DFT-PBE predicts that Ni4GeSi3 [R3] has a mean atomic volume of 12 A^3/atom.
DFT-PBE predicts that Y2Al5BN8 [P3m1] has a mean atomic volume of 12 A^3/atom.
Experimentally, unstrained AuCu3 (Pm-3m) has a volume of 13.08 Å³/atom (diffraction). DFT-PBEsol predicts that L12 AuCu3 [Pm-3m] ([001] axis strained uniaxially by +3%) has a mean atomic volume of 13 A^3/atom.
DFT-PBE gives HfZr3S8 [P-42m] a mean atomic volume of 21 A^3/atom.
WC predicts that ordered Zn0.5Hg0.5Se0.5Te0.5 [P3m1] has a mean atomic volume of 28 A^3/atom.
PET-OMAD-S (machine-learned potential) gives Al2AsN [Cm] a mean atomic volume of 15 A^3/atom.
DFT-PBEsol gives Y3BiO4Se2 [Amm2] (+0.5% biaxial strain in the (010) plane) a mean atomic volume of 17 A^3/atom.
DFT-PBEsol predicts that ordered Hf0.4Zr0.6N [C2/m] (under biaxial strain of +2.4% in the (010) plane) has a mean atomic volume of 12 A^3/atom.
MACE-MPA-0 (machine-learned potential) gives HfZrTiN3 [P3m1] (under biaxial strain of -0.8% in the (0001) plane) a mean atomic volume of 11 A^3/atom.
PET-OMat-S (machine-learned potential) gives AuCuSnBi [P3m1] a mean atomic volume of 23 A^3/atom.
MACE-MPA-0 (machine-learned potential) gives CoCuAl2 [P4/mmm] a mean atomic volume of 12 A^3/atom.
PET-MAD-S 1.6 (machine-learned potential) predicts that epsilon-CoSi (under biaxial strain of +3% in the (001) plane) has a mean atomic volume of 11 A^3/atom.
DFT-PBEsol gives ordered BaZr0.5Ti0.5O3 [Pmm2] (under an applied pressure of 9 GPa) a mean atomic volume of 13 A^3/atom.
DFT-PBEsol predicts that CoAuSi2As2 [R3m] has a mean atomic volume of 17 A^3/atom.
PET-MAD-S 1.6+D3(BJ) (machine-learned potential) predicts that Ba2TiSnO6 [P4/mmm] has a mean atomic volume of 13 A^3/atom.
DFT-PBE gives PtPdNi2Ge4 [Pm] ([001] axis strained uniaxially by -1%) a mean atomic volume of 15 A^3/atom.